Simulation summary

NdH2O2Cl in P2_1/m, No. 11, (010)-oriented surface, 3.8 Å film by DFT (PBEsol) -> net magnetization 0.50 μB/atom
MnFe7 intermetallic in I4/mmm, No. 139, (100)-oriented surface, 3.9 Å film by vdW-DF2 -> net magnetization 2.53 μB/atom
CaMn2Bi2 in P21/m by r2SCAN meta-GGA (remark: not the ground state) -> net magnetization 1.69 μB/atom
La2Pt3MnSi4 (lanthanum platinum manganese silicide) in P-4m2, No. 115 by DFT (PBEsol) -> net magnetization 0.26 μB/atom
ScMn2Al5 intermetallic in I4/mmm, No. 139, (100)-oriented surface, 3.9 Å film by DFT (PBEsol) -> net magnetization 0.81 μB/atom
LaFeIrSi2 (lanthanum iron iridium silicide) in I-4m2, No. 119, (100)-oriented surface, 8.1 Å film by DFT (PBEsol) -> net magnetization 0.18 μB/atom
double perovskite La2NiRuO6 by DFT (PBEsol) -> net magnetization 0.40 μB/atom
Fe9Ge (iron germanide) in C2/m, No. 12, (010)-oriented surface, 7.9 Å film by HSE12s -> net magnetization 2.76 μB/atom
Ba2TbNbO6 (barium terbium niobium oxide) in I4/m, No. 87, (100)-oriented surface, 5.9 Å film by HISS -> net magnetization 0.60 μB/atom
MnSiGe in Fmm2, No. 42 by PBEsol+SOC -> net magnetization 0.32 μB/atom
CuAl2-type Fe2B, (101)-oriented surface, 4.8 Å film by MS2 -> net magnetization 1.57 μB/atom
B2 NpAs, (110)-oriented surface, 9.7 Å film by PBEsol+SOC -> net magnetization 1.81 μB/atom
Fe2IrRh6 intermetallic in C2/m, No. 12, (001)-oriented surface, 12.9 Å film by DFT-LDA -> net magnetization 0.67 μB/atom
CoNiCu2 in P-6m2 by r2SCAN meta-GGA -> net magnetization 0.52 μB/atom
PuBi intermetallic in Fm-3m, No. 225 by HSE06 hybrid DFT (remark: not the ground state) -> net magnetization 2.57 μB/atom
FrRhF6 (francium rhodium fluoride) in R-3, No. 148, (11-20)-oriented surface, 8.0 Å film by DFT (PBEsol) -> net magnetization 0.25 μB/atom
Fe8N (iron nitride) in I4/mmm, No. 139, (101)-oriented surface, 12.4 Å film by DFT (PBEsol) -> net magnetization 2.06 μB/atom
CsMnBiCl6 (cesium manganese bismuth chloride) in P312, No. 149 by DFT (PBEsol) -> net magnetization 0.56 μB/atom
KMoPO5Cl in P4/nmm, (100) surface, 12.9 Å film by DFT-LDA -> net magnetization 0.11 μB/atom
RuTlF6 in R-3m, (11-20) surface, 11.6 Å film by DFT (PBEsol) -> net magnetization 0.38 μB/atom
Mg2NiO3 (magnesium nickel oxide) in P-3m1, No. 164, (11-20)-oriented surface, 8.9 Å film by r2SCAN meta-GGA -> net magnetization 0.33 μB/atom
Pt10NiPd intermetallic in Cm, No. 8 by HSE06 hybrid DFT (remark: doubtful) -> net magnetization 0.30 μB/atom
LaIr2O6 (lanthanum iridium oxide) in P-31m, No. 162 by r2SCAN meta-GGA -> net magnetization 0.33 μB/atom
Np2Pt2In intermetallic in P4/mbm, No. 127 by DFT (PBEsol) -> net magnetization 1.44 μB/atom
L12 MnNi3 in Pm-3m by DFT-LDA -> net magnetization 1.06 μB/atom [experiment: saturation moment per atom = 1.02 μB (atomically ordered)]
TiGaO3 in R3c by rVV10 -> net magnetization 0.20 μB/atom
VNbO4 (vanadium niobium oxide) in P2/c, No. 13 by DFT-LDA -> net magnetization 0.33 μB/atom
Fe5Co4Ni intermetallic in P4/m, No. 83 by DFT (PBEsol) -> net magnetization 2.12 μB/atom [experiment: Fe5Co4Ni (alloy, Im-3m): saturation moment per atom = 2.126 μB (300 K, VSM saturation at room temperature)]
Ti3In intermetallic in Fm-3m, No. 225 by HSE06 hybrid DFT -> net magnetization 0.58 μB/atom
UBiTe (uranium bismuth telluride) in P4/nmm, No. 129, (001)-oriented surface, 8.9 Å film by DFT (PBEsol) -> net magnetization 0.87 μB/atom
Er3GaO in Pm-3m by r2SCAN meta-GGA -> net magnetization 1.59 μB/atom
Hf6FeCo2N6 in Fmmm by HSE06 hybrid DFT -> net magnetization 0.10 μB/atom